{"compound": "Be₄B", "space_group": "P4/nmm", "measured": "shear modulus 135 GPa (ceramic, contains BeO and BeB2 impurities and some porosity), Poisson's ratio 0.094 (ceramic, 1.5% voids)", "method": "PBE0", "isotropic shear modulus [GPa]": 157, "isotropic Young's modulus [GPa]": 344, "isotropic Poisson's ratio": 0.0965, "elastic constant C11 [GPa]": 391, "elastic constant C12 [GPa]": -12.5, "elastic constant C13 [GPa]": 54.1}
{"compound": "Zr3Al", "space_group": "Pm-3m", "method": "MS2", "magnetic moment [μB per atom]": 0.00}
{"compound": "EuSe2", "space_group": "I4/mcm", "method": "r2SCAN", "formation energy [eV per atom]": -1.56}
{"compound": "MgAl₂O₄ spinel", "space_group": "Fd-3m", "measured": "Debye temperature 861.4 K (spinel, single crystal, 298 K, from elastic constants, Hill average from single-crystal elastic constants)", "method": "HSE06", "Debye temperature [K]": 858}
{"compound": "La₂Ti₂O₇", "space_group": "P2₁", "measured": "volume 12.65 Å³/atom (diffraction)", "method": "HSE06", "volume [Å³ per atom]": 12.7}
{"compound": "chalcopyrite LiGaTe₂", "method": "r2SCAN+D3", "volume [Å³ per atom]": 29.3}
{"compound": "L12 ThRh₃", "measured": "volume 18.17 Å³/atom (diffraction)", "method": "r2SCAN+D4", "volume [Å³ per atom]": 17.1}
{"compound": "ZnBr₂", "space_group": "I4₁/acd", "measured": "volume 29.42 Å³/atom (diffraction)", "method": "SCAN", "volume [Å³ per atom]": 30.4}